According to DFT-r2SCAN, Ca1 O4 Sr1 in C2 has a density of 3.94 g/cm³, an energy above competing phases of 12 meV/atom and a cohesive energy of 4.64 eV/atom.
According to r2SCAN+rVV10, without spin-orbit coupling, over all directions, Ca1 F6 Sn1 in R-3 has a mean electron mass of 0.72 m_e.
According to r2SCAN+rVV10, Rb1 Rh2 Sb2 in I4/mmm has a density of 6.84 g/cm³, an energy above competing phases of -35 meV/atom, a cohesive energy of 4.12 eV/atom and a states at Fermi level of 0.32 per eV per atom.
According to DFT-r2SCAN, Ta28O33 in P4/mmm has an energy of formation of -2.27 eV/atom.
According to DFT-r2SCAN, Hf3Pt2C2 in R-3m has a volume of 15.0 Å³/atom.
At the r2SCAN+U+rVV10 level, Ni(NO3)2 in C2/c shows a volume of 12.9 Å³/atom. Experiment gives Ni(NO3)2 (Pa-3) a volume of 10.85 Å³/atom (diffraction).
According to r2SCAN+U, chromatite (CaCrO4) has a calculated band gap of 2.60 eV.
At the DFT-r2SCAN level, interstitial H in AcNiGa in P4/nmm (remark: in a cell of 12 atoms) shows a binding energy of one added H atom of 0.77 eV and a volume that one added H atom takes up of 4.7 Å³.
According to HSE06, as a correction to r2SCAN+U+rVV10, the Mn1 O7 Re1 Sc1 (0001) surface in P-3 has an ionisation energy by HSE06 of 9.09 eV and an electron affinity by HSE06 at the most stable face of 5.14 eV.
According to DFT-r2SCAN, Cu2 Ge2 Sr1 in I4/mmm has a volume of 18.4 Å³/atom.
At the r2SCAN+rVV10 level, the As2 Cd2 Se2 Sr3 (1 0 0) surface in Pnnm shows an ionization energy of 3.84 eV.
At the r2SCAN+D4 level, Hf1 Po4 Te1 in Cmcm shows an energy of formation of -0.38 eV/atom.
According to DFT-r2SCAN, Ba1 Bi6 Ca1 in Fm-3m has a density of 9.16 g/cm³, an energy above competing phases of 89 meV/atom, a cohesive energy of 2.67 eV/atom and a states at Fermi level of 0.49 per eV per atom.
According to DFT-r2SCAN, Nb13O33 in C2 has a net moment of 0.02 μB/atom.
At the r2SCAN+rVV10 level, the (101) surface of CuHg2AlTe4 in I-4 shows a surface energy of 0.46 J/m2.
At the r2SCAN+rVV10 level, Al3 Ga1 Li2 N2 O4 in Pmc21 shows a shear modulus of 75 GPa and a Young's modulus of 188 GPa.
At the r2SCAN+rVV10 level, a hydrogen interstitial (H(i)) in Sc3 Te4 in Cmmm shows a binding energy of one added H atom of -0.51 eV, a volume that one added H atom takes up of 5.5 Å³ and a change of the cell's net moment with one H atom added of 0.00 μB.
At the r2SCAN+rVV10 level, As1 Mg6 N2 Sb1 in P4/mmm shows a shear modulus of 75 GPa and a Young's modulus of 176 GPa.
According to r2SCAN+rVV10, Cu1 Sc1 Te1 in P4/nmm has an energy of formation of -0.58 eV/atom.
At the DFT-r2SCAN level, Ag1 Au6 Cu4 Pd1 in Pmmm shows a net moment of 0.00 μB/atom.
According to r2SCAN+rVV10, Cs3Ga2AlTe6 in I-4m2 has a volume of 35.9 Å³/atom.
At the DFT-HSE06 level, GdLuGaAlO6 in P21 (remark: the magnetic order is undecided) shows a largest atomic moment of 6.86 μB, a magnetisation of 0.00 T and a lead of parallel spins over the best other order of -1 meV per magnetic atom.
At the DFT-r2SCAN level, Al2 B4 Na1 Ti1 in P63/mmc shows a net moment of 0.00 μB/atom.
At the DFT-r2SCAN level, Ca6 Co1 Ga1 Lu4 Ni15 Si3 in P-1 (remark: the magnetic order is undecided) shows a net moment of 0.02 μB/atom.
At the DFT-r2SCAN level, the Li1 Ni1 Tb4 (1 1 1) surface in F-43m (NM calculation) shows a surface energy of 0.93 J/m2.
According to DFT-r2SCAN, Ir1 Pr1 Si1 in P4/nmm has an energy of formation of -1.00 eV/atom.
According to DFT-r2SCAN, Al1 O4 Pd1 in I41md has a net moment of 0.17 μB/atom.
According to DFT-r2SCAN, Al2 Ge1 Ni2 in P3m1 has a bulk modulus of 150 GPa.
At the r2SCAN+rVV10 level, Ba4 O9 Ti2 in P4/nmm shows a shear modulus of 55 GPa and a Young's modulus of 143 GPa.
According to DFT-HSE06, Ca1 Si1 Sr1 in Pnma has a calculated band gap of 0.85 eV.
According to r2SCAN+rVV10, As2 Se2 W1 in P3m1 has an energy of formation of -0.32 eV/atom.
According to DFT-r2SCAN, B1 Pd3 in P6322 has an energy of formation of -0.25 eV/atom.